formula	space group	case	experiment	theory	calculated electronic band gap [eV]
beta-Lu2Si2O7	-	P = 8 GPa	Lu2Si2O7 (C2/m) at ambient pressure: optical gap 7.15 eV (10 K, exciton peak in synchrotron VUV luminescence excitation)	DFT-HSE06	6.67
orthorhombic In6NPSb4	Pmm2, orthorhombic	-	-	DFT-HSE06	0.00
ScTi2Si2	P4/mbm	-	-	optB88-vdW	0.00
rhombohedral PbSnSSe	R3m, rhombohedral	(0001) in-plane biaxial strain of -3%	-	rSCAN	0.00
trigonal Sr2MgS3	P-3m1, trigonal	-	-	DFT-r2SCAN	2.90
Ba2Ca2SiGeS8	Pm	-	-	evGW0@r²SCAN	4.45
orthorhombic Ca2PF	Pmmn, orthorhombic	(001) in-plane biaxial strain of +2%	-	MS1	1.79
CdTe	-	-	band gap 1.43 eV (zincblende, 298 K)	DD-r²SCANH	1.64